Computed values

the calcium cadmium antimonide CaCd$_{2}$Sb$_{2}$ in P$\bar{3}$m1 was studied in r²SCAN (remark: doubtful: it includes the strain energy of another functional's geometry), where its E$_{form}$ equals -0.58 eV/atom. Within r²SCAN, W$_{2}$PtNi intermetallic in Pmmm (+1.5% biaxial strain in the (001) plane) is found to have a lowest zone-center optical phonon frequency (negative if imaginary) of 72.40 cm⁻¹. Within r²SCAN, Al5P3Sb2 in R3m is found to have a m$_{e}$* of 0.36 m_e. the gallium aluminum arsenide Ga$_{2}$Al$_{5}$As$_{7}$ in C2 was studied in GGA-PBEsol, where its a-axis length equals 12.72 Å, its b-axis lattice constant equals 5.686 Å, its length of lattice vector c equals 8.992 Å, its volumetric mass density equals 4.122 g/cm³, its average nearest-neighbor distance equals 2.461 Å and its conventional unit cell angle β equals 98.13 °. Within GGA-PBEsol, ordered Ba$_{0.5}$Sr$_{0.5}$Bi$_{2}$O$_{6}$ in P2/m is found to have an E$_{form}$ of -1.44 eV/atom. Experimentally, BaFe2Se3 (Pnma) has a band gap of 0.25 eV (single crystal, 300 K, optical conductivity onset from reflectivity). the barium iron selenide BaFe$_{2}$Se$_{3}$ in Cmcm was studied in AM05, where its computed bandgap energy equals 0.00 eV. the strontium lead titanium oxide Sr$_{2}$PbTiO$_{6}$ in I4/m was studied in GGA-PBEsol, where its E$_{form}$ equals -2.49 eV/atom. Within GGA-PBE, hcp Lu (-1.5% uniaxial strain along [0001]) is found to have an avg. transverse strain ε$_{T}$ of 0.261 %.